Computed values

With DFT (r2SCAN), we obtain for Mg3ZnS4 (Pmn21) (temperature: 300) a phonon thermal conductivity along the c axis at room temperature from r2SCAN Boltzmann transport calculations of 14.75 W/(m·K).

With r2SCAN+rVV10, we obtain for lanthanum indium germanide (La$_2$InGe$_2$) (P4/mbm) a cell volume per atom of 26.1 Å³ per atom.

Calculations on intermetallic Mg$_2$Ga (P$\bar{6}$2c) with DFT (r2SCAN) yield a rigidity modulus of 24 GPa and a Young's modulus of elasticity of 62 GPa.

With DFT (r2SCAN), we obtain for Zn2SnGeP4 (I-4) a ρ of 4.36 g cm⁻³, an energy above the convex hull of competing phases of 7 meV atom⁻¹ and a cohesive energy (E$_{coh}$) of 3.23 eV/atom.

Calculations on orthorhombic BaSi$_2$ (start: r²SCAN) with GW (G₀W₀@r2SCAN) yield a calculated E$_g$ of 1.44 eV. As measured, it has a band gap of 1.24 eV (diffuse reflectance).

Calculations on hafnium indium phosphide (Hf$_2$InP) (P6$_3$/mmc) with r2SCAN+rVV10 yield a bulk elastic modulus of 118 GPa.

With r2SCAN+rVV10, we obtain for ordered GeSe$_{0.25}$S$_{0.75}$ (P$\bar{1}$) an aa component of the lattice thermal conductivity tensor at room temperature (BTE with r2SCAN force constants) of 5.07 W/(m·K), a κ$_{ph}$(300 K) parallel to b from the Peierls–Boltzmann equation at the r²SCAN level of 4.97 W/(m·K), a phonon thermal conductivity along the c axis at room temperature from r2SCAN Boltzmann transport calculations of 1.99 W/(m·K), a phonon mean free path at 50% cumulative lattice thermal conductivity at room temperature (BTE, r2SCAN) of 32.1 nm, an isotropic average of the lattice thermal conductivity tensor at room temperature without isotopic disorder (phonon Boltzmann equation, r2SCAN meta-GGA) of 4.21 W/(m·K) and a fractional four-phonon contribution to the inverse lifetime of heat-carrying phonons at room temperature from Boltzmann transport theory at the r2SCAN level of 9.1 %.

Calculations on scandium aluminum boride (Sc$_3$Al$_2$B$_2$) (Cmmm) with DFT (r2SCAN) yield a calculated E$_g$ of 0.00 eV.

With Boltzmann equation in r2SCAN+rVV10, we obtain for magnesium cadmium zinc sulfide (MgCdZn$_2$S$_4$) (I$\bar{4}$2m) a fraction of the phonon thermal conductivity carried by interband tunneling at room temperature (r2SCAN BTE) of 1.08 %, a lattice thermal conductivity anisotropy κ$_{max}$/κ$_{min}$ at room temperature (dispersion-corrected r2SCAN) of 1.17, a minimum over directions of the lattice thermal conductivity (LTC) at room temperature using r²SCAN with a dispersion correction of 9.66 W/(m·K), a r2SCAN+vdW average phonon linewidth-to-frequency ratio at room temperature of 1.3 % and a direction-averaged lattice contribution to the thermal conductivity at room temperature from Boltzmann transport theory at the r2SCAN level of 10.76 W/(m·K).

With DFT (r2SCAN), we obtain for a (111) slab of cesium terbium telluride (CsTbTe$_4$) (P4/nbm) a surface energy per unit area of 0.33 J/m².

Calculations on CdZn$_4$Se$_4$S (I$\bar{4}$) (temperature: 300) with Boltzmann equation in r2SCAN yield an orientationally averaged κ$_{lat}$ at room temperature from r2SCAN of 7.7 W/(m·K), a lattice thermal conductivity along the least conductive direction at room temperature (BTE, r2SCAN) of 7.37 W/(m·K), a κ$_L$ anisotropy (max/min) at room temperature from the r²SCAN phonon BTE of 1.07, a r2SCAN Boltzmann-equation mean phonon linewidth relative to frequency at room temperature of 1.42 % and a fraction of the phonon thermal conductivity carried by interband tunneling at room temperature (r2SCAN BTE) of 1.67 %.

Calculations on gadolinium gallium sulfide (Gd$_3$GaS$_6$) (Cmc2$_1$) with DFT (r2SCAN) (remark: the magnetic order is undecided) yield a largest atom-resolved magnetic moment of 6.97 μB, a magnetisation μ$_{0M}$ of 0.00 T and a lowest energy among non-FM spin configurations, referenced to FM of -1 meV per magnetic atom.

Calculations on In2S3 (R-3c) with r2SCAN+rVV10 yield a calculated E$_g$ of 1.08 eV. Experimentally, In2S3 (I41/amd) has a band gap of 2.1 eV.

With r2SCAN with independent particles and HSE06's gap, we obtain for radium zirconium oxide (RaZrO$_3$) (Pm$\bar{3}$m) an Abbe no. of 36.5, a difference in optical absorption threshold between polarizations of 0.00 eV, a high-frequency dielectric constant ε$_∞$ in the independent-particle approximation of 4.23, a maximum theoretical power conversion efficiency (PCE) of a solar absorber layer 500 nm thick of 0.0 % and an absorption coefficient at 589 nm of 0.00 per μm.

Calculations on cristobalite-like GeSe$_2$ (I$\bar{4}$2d) with r2SCAN with the gap of HSE06, with independent particles yield a highest principal refractive index n$_{max}$ (1310 nm) of 2.79.

With DFT (r2SCAN), we obtain for the (01-15) surface of Ta4Ru (R-3m) a surface energy per unit area of 2.76 J/m².

With DFT (r2SCAN), we obtain for Sb$_2$TeBr (R$\bar{3}$m) an electronic dielectric permittivity ε$_{el}$ (r2SCAN meta-GGA) of 16.35.

Calculations on a (103) slab of lithium copper cobalt oxide (Li$_2$CuCoO$_4$) (Imma) with DFT (r2SCAN) (remark: may be polar) yield a surface energy per unit area of 1.57 J/m².

Calculations on scandium rhodium phosphide (Sc$_3$Rh$_7$P$_4$) (C2/m) with r2SCAN+rVV10, from the optical spectrum yield a free-carrier plasma energy of 2.91 eV.

Calculations on wurtzite CdSe with DFT (r2SCAN) yield a formation enthalpy of -0.77 eV/atom. Measurements on it find a formation enthalpy of -32.6 kcal/mol (300 K).

Calculations on manganese iridium oxide (MnIrO$_4$) (I4$_1$md) with r2SCAN+rVV10 with the gap of HSE06, with independent particles yield a 365 nm k value of the film of 1.83 and a film refractive index at 365 nm of 2.50.

Calculations on zinc beryllium sulfide (Zn$_4$BeS$_5$) (I$\bar{4}$m2) with r2SCAN+rVV10 yield a ρ of 3.90 g cm⁻³, an energy above the convex hull of competing phases of 20 meV atom⁻¹ and a cohesive energy (E$_{coh}$) of 3.59 eV/atom.

Calculations on intermetallic CaDy$_4$Zn$_5$ (P4/mmm) with DFT (r2SCAN) yield a cell volume per atom of 22.6 Å³ per atom.

With r2SCAN+rVV10, we obtain for Te-I a ρ of 6.19 g cm⁻³, an energy above the convex hull of competing phases of -2 meV atom⁻¹ and a cohesive energy (E$_{coh}$) of 2.51 eV/atom. When Te (P3121) is measured, the density is 6.25 g/cm³ (metallic, 293 K) and the cohesive energy is 2 eV per atom.